Calculated properties

compound; symmetry; case; method; result; observed
PdB; Pnma; -; DFT (PBEsol); DOS near E_F (about ±0.2 eV) 0.384 states/eV per atom; -
delafossite LaCuO2; R-3m; at 4 GPa; r2SCAN meta-GGA; "lattice constant a 3.795 Å; unit-cell parameter c 16.81 Å; crystallographic density D_x 5.572 g/cm³; average distance from each atom to its closest neighbor 1.945 Å; shortest center-to-vertex distance in the O coordination polyhedron 1.789 Å; maximum distance from O to its first-shell neighbors 1.789 Å"; LaCuO2 (R-3m) at ambient pressure: a = 3.83, c = 17.1 Å (diffraction)